Lattice constant a: theory against experiment

NdOs4P12 (Im-3)
- expt.: 8.064 Å (X-ray diffraction)
- expt.: 8.079 Å (skutterudite)
- calculated, PBEsol: 8.048 Å

zinc-blende InN
- expt.: 4.98 Å (3C, 298 K)
- calculated, PBE: 5.052 Å
- calculated, PBEsol: 4.987 Å
- calculated, r²SCAN: 5.004 Å

Cs2SeCl6 (Fm-3m)
- expt.: 10.28 Å (K2PtCl6 type (J1_1))
- expt.: 10.27 Å (K2PtCl6 type)
- expt.: 10.26 Å (cubic)
- calculated, r²SCAN: 10.4 Å
- calculated, HSE06: 10.56 Å
- calculated, PBEsol: 10.25 Å

cristobalite-like BPO4
- expt.: 4.345 Å (powder, 295 K, X-ray diffraction)
- calculated, r²SCAN: 4.355 Å
- calculated, PBE0: 4.392 Å
- calculated, HSE06: 4.388 Å

cubic Laves phase CaIr2
- expt.: 7.545 Å (powder)
- calculated, r²SCAN: 7.527 Å
- calculated, PBE: 7.582 Å
- calculated, PBEsol: 7.491 Å

zircon-type DyAsO4
- expt.: 7.063 Å (diffraction)
- expt.: 7.073 Å (zircon)
- expt.: 7.074 Å (zircon type)
- calculated, PBEsol: 7.065 Å

CsSnI3 (P4/mbm)
- expt.: 8.718 Å (tetragonal perovskite, 350 K)
- expt.: 8.772 Å (β, tetragonal, phase stable between 351 and 426 K)
- calculated, r²SCAN: 8.672 Å
- calculated, PBE: 8.748 Å

Heusler CuAuZn2
- expt.: 6.112 Å (Cu2MnAl type)
- expt.: 6.11 Å (diffraction)
- expt.: 6.127 Å (β″, Heusler (Cu2MnAl type), alloy 25.22 Au, 24.72 Cu, 50.06 at.% Zn)
- calculated, PBE: 6.174 Å
- calculated, PBEsol: 6.063 Å